Simulation summary

| formula | space group | case | method | remark | result | experimental value |
|---|---|---|---|---|---|---|
| wurtzite AlP | - | Al-site Ga, 1 in 18 | PBEsol | - | calculated maximum bandgap in the neighbourhood of the Fermi energy 1.782 eV; calculated gap between the highest occupied and lowest unoccupied levels 1.782 eV | undoped AlP (F-43m): band gap = 2.5 eV (300 K) |
| BiSbSTe2 | R3m | Cd substituting for Sb, 1 in 7 | LDA | - | calculated maximum bandgap in the neighbourhood of the Fermi energy 0.361 eV; calculated gap between the highest occupied and lowest unoccupied levels 0.000 eV | - |
| In₂AlGaO₆ | R3 | - | PBEsol | - | calculated maximum bandgap in the neighbourhood of the Fermi energy 1.783 eV; calculated gap between the highest occupied and lowest unoccupied levels 1.783 eV | - |
| GaAl₂PAs₂ | I4̄m2 | As-site Se, 10% Se | TPSS | - | calculated maximum bandgap in the neighbourhood of the Fermi energy 1.452 eV; calculated gap between the highest occupied and lowest unoccupied levels 0.000 eV | - |
| SiO2 | P-1 | - | HSE06@PBE | - | calculated maximum bandgap in the neighbourhood of the Fermi energy 7.649 eV; calculated gap between the highest occupied and lowest unoccupied levels 7.649 eV | SiO2 (phase not stated): band gap = 9.0 eV (indirect) |
| delafossite CuAlO₂ | R3̄m | Al-site Ge, 1 in 7 | PBEsol | - | calculated maximum bandgap in the neighbourhood of the Fermi energy 1.317 eV; calculated gap between the highest occupied and lowest unoccupied levels 0.000 eV | - |
| ordered Ge₀.₅Si₂.₅N₄ | Pm | - | HSE06 | - | calculated maximum bandgap in the neighbourhood of the Fermi energy 5.671 eV; calculated gap between the highest occupied and lowest unoccupied levels 5.671 eV | - |
| TeSe5 | P1 | - | HSE06@PBE | - | calculated maximum bandgap in the neighbourhood of the Fermi energy 1.292 eV; calculated gap between the highest occupied and lowest unoccupied levels 1.292 eV | - |
| WAsBr | - | As-site P in a sheet, under +2% of biaxial strain in its plane, 1 in 12 | HSE06 | - | calculated maximum bandgap in the neighbourhood of the Fermi energy 1.395 eV; calculated gap between the highest occupied and lowest unoccupied levels 1.395 eV | - |
| Al₃PSb₂ | Cm | Al-site Hg (next to 2 P and 2 Sb), 1 in 15 | PBE+rVV10L | - | calculated maximum bandgap in the neighbourhood of the Fermi energy 0.916 eV; calculated gap between the highest occupied and lowest unoccupied levels 0.000 eV | - |
| In₃GaTeSe₃ | P3m1 | - | rev-vdW-DF2 | - | calculated maximum bandgap in the neighbourhood of the Fermi energy 0.295 eV; calculated gap between the highest occupied and lowest unoccupied levels 0.295 eV | - |
| ordered Ge₀.₂₅Si₀.₇₅O₂ | C2 | neutral vacant Si site (site 1 of 2), 24-atom cell | HSE06@PBE | - | calculated maximum bandgap in the neighbourhood of the Fermi energy 2.714 eV; calculated gap between the highest occupied and lowest unoccupied levels 2.056 eV; total spin moment per cell 4 μB; largest on-site spin moment 0.560 μB | - |
| Cd₄ZnS₃Se₂ | R3m | - | HSE06 | - | calculated maximum bandgap in the neighbourhood of the Fermi energy 1.626 eV; calculated gap between the highest occupied and lowest unoccupied levels 1.626 eV | - |
| 2H-SiC | P63mc | - | HSE06@PBE | - | calculated maximum bandgap in the neighbourhood of the Fermi energy 3.204 eV; calculated gap between the highest occupied and lowest unoccupied levels 3.204 eV | band gap = 3.3 eV (2H, indirect) |
| ScSb₃Se₂Te₄ | Cm | neutral Sb-on-Te antisite (site 4 of 4), 30-atom cell | r2SCAN | - | calculated maximum bandgap in the neighbourhood of the Fermi energy 0.481 eV; calculated gap between the highest occupied and lowest unoccupied levels 0.000 eV | - |
| SbSeI | P2₁/c | Se-site S, 1 in 12 | rev-vdW-DF2 | - | calculated maximum bandgap in the neighbourhood of the Fermi energy 1.256 eV; calculated gap between the highest occupied and lowest unoccupied levels 1.256 eV | undoped SbSeI (Pnma): band gap = 1.7 eV (powder, diffuse reflectance) |
| wurtzite-derived β-CuGaO₂ | - | neutral vacant Ga site, 32-atom cell | HSE06 | - | calculated maximum bandgap in the neighbourhood of the Fermi energy 0.628 eV; calculated gap between the highest occupied and lowest unoccupied levels 0.628 eV; total spin moment per cell 3 μB; largest on-site spin moment 0.478 μB | CuGaO2 (Pna21): optical gap = 1.47 eV (at an unstated temperature, by diffuse reflectance, on a powder) |
| ordered Ge₀.₇₅Si₀.₂₅O₂ | Pmmm | Ge-site Bi (site 1 of 3), 1 in 9 | HSE06 | - | calculated maximum bandgap in the neighbourhood of the Fermi energy 1.844 eV; calculated gap between the highest occupied and lowest unoccupied levels 0.000 eV | - |
| HgMg₄ZnS₄Se₂ | Cm | S-site Bi (site 1 of 4), 1 in 8 | HSEsol | doubtful | calculated maximum bandgap in the neighbourhood of the Fermi energy 0.713 eV | - |
| CdZn₃S₂Se₂ | Cm | Zn-site Cu (next to 4 Se), under +2.4% of biaxial strain in the (11-20) plane (on the ordered crystal's own axes), 1 in 12 | HSE06 | - | calculated maximum bandgap in the neighbourhood of the Fermi energy 1.456 eV; calculated gap between the highest occupied and lowest unoccupied levels 0.000 eV | - |
| SnSi4C5 | P3m1 | neutral Si vacancy (site 2 of 4), 30-atom cell | HSE03 | doubtful: the moment doesn't fit the electron count, so bands are partly filled on this k-mesh | calculated maximum bandgap in the neighbourhood of the Fermi energy 0.387 eV; calculated gap between the highest occupied and lowest unoccupied levels 0.000 eV; total spin moment per cell 1.111 μB; largest on-site spin moment 0.363 μB | - |
| Y₂TaNbO₈ | C2 | Y-site Lu (site 1 of 2), 1 in 4 | PBE0@PBE | - | calculated maximum bandgap in the neighbourhood of the Fermi energy 6.372 eV; calculated gap between the highest occupied and lowest unoccupied levels 6.372 eV | - |
| ordered Mg₀.₅Cd₀.₅Te | P3m1 | Te-site S (site 4 of 6), 1 in 18 | PBEsol | - | calculated maximum bandgap in the neighbourhood of the Fermi energy 1.010 eV; calculated gap between the highest occupied and lowest unoccupied levels 1.010 eV | - |
| w-BN | - | N-site S, 1 in 18 | GFN1-xTB (tight binding) | - | calculated maximum bandgap in the neighbourhood of the Fermi energy 6.850 eV; calculated gap between the highest occupied and lowest unoccupied levels 0.000 eV | undoped BN (phase not stated): band gap = 6.4 eV (300 K, indirect) |
| Ca2WMoO8 | C2 | N substituting for O (site 1 of 4), 12.5% N | PBE0@PBE | doubtful | calculated maximum bandgap in the neighbourhood of the Fermi energy 2.664 eV | - |
| Na₆O₂BrCl | Fm3̄m | neutral Br-on-Cl antisite, 40-atom cell | SCAN | doubtful: the cell isn't fully relaxed | calculated maximum bandgap in the neighbourhood of the Fermi energy 2.647 eV; calculated gap between the highest occupied and lowest unoccupied levels 2.647 eV | - |
| TiSiO₄ | I4̄ | Si-site Ag, 1 in 4 | optB88-vdW | - | calculated maximum bandgap in the neighbourhood of the Fermi energy 2.419 eV; calculated gap between the highest occupied and lowest unoccupied levels 0.000 eV | - |
| In5P4As | Cm | neutral P vacancy (site 2 of 4), 30-atom cell | SCAN | - | calculated maximum bandgap in the neighbourhood of the Fermi energy 0.675 eV; calculated gap between the highest occupied and lowest unoccupied levels 0.000 eV | - |
| MgCdZnS₃ | P3m1 | neutral H interstitial, 24-atom cell | LDA | doubtful | calculated maximum bandgap in the neighbourhood of the Fermi energy 1.250 eV | - |
| Al₇InP₆As₂ | C2 | Al-site Ge (site 4 of 4), 1 in 14 | r2SCAN | - | calculated maximum bandgap in the neighbourhood of the Fermi energy 1.351 eV; calculated gap between the highest occupied and lowest unoccupied levels 0.000 eV | - |
| GeSi₂N₄ | Pm | neutral vacant N site (site 8 of 8), 28-atom cell | r2SCAN | doubtful | calculated maximum bandgap in the neighbourhood of the Fermi energy 1.973 eV | - |
| Ga4Al2P3Sb3 | P-4m2 | neutral Ga vacancy (site 2 of 2), 24-atom cell | PBE | - | calculated maximum bandgap in the neighbourhood of the Fermi energy 0.307 eV; calculated gap between the highest occupied and lowest unoccupied levels 0.000 eV | - |